TlSe-type TlInSe2: calculated and measured properties

Thermal expansion at 300 K
- expt.: 9.65 10⁻⁶/K (TlSe type, polycrystal, 290 K)
- calculated, a learned potential, quasi-harmonic to first order, on a structure that the potential relaxed and DFT didn't: 25.6 10⁻⁶/K

C66
- expt.: 11.24 GPa (single crystal, ultrasonic pulse-echo overlap)
- calculated, vdW-DF2: 8.3 GPa
- calculated, HSE06+D3: 15.3 GPa
- calculated, AM05: 10.2 GPa
- calculated, PBEsol: 11.9 GPa
- calculated, rev-vdW-DF2: 11.8 GPa
- calculated, revTPSS: 12.2 GPa
- calculated, PBE: 8.7 GPa
- calculated, HSE06: 9.8 GPa
- calculated, r²SCAN: 11.1 GPa
- calculated, LAK: 9.6 GPa
- calculated, r²SCAN+rVV10: 13.2 GPa
- calculated, PBE0: 10.1 GPa
- calculated, LDA: 13.8 GPa
- calculated, HSEsol: 12.4 GPa

C11
- expt.: 42.11 GPa (single crystal, ultrasonic pulse-echo overlap)
- calculated, r²SCAN+D3: 47.8 GPa
- calculated, HSE06+D3: 54.7 GPa
- calculated, PBE0: 39.4 GPa
- calculated, optB88-vdW: 42.9 GPa
- calculated, r²SCAN0: 44.7 GPa
- calculated, PBEsol: 46.3 GPa
- calculated, vdW-DF-cx: 48.5 GPa
- calculated, PET-OMAD-S (machine-learned potential): 46.01 GPa
- calculated, PBE: 33.7 GPa
- calculated, LDA: 53.9 GPa
- calculated, r²SCAN: 42.9 GPa
- calculated, r²SCAN+rVV10: 49.8 GPa
- calculated, MS2: 43.8 GPa
- calculated, HSE06: 38.1 GPa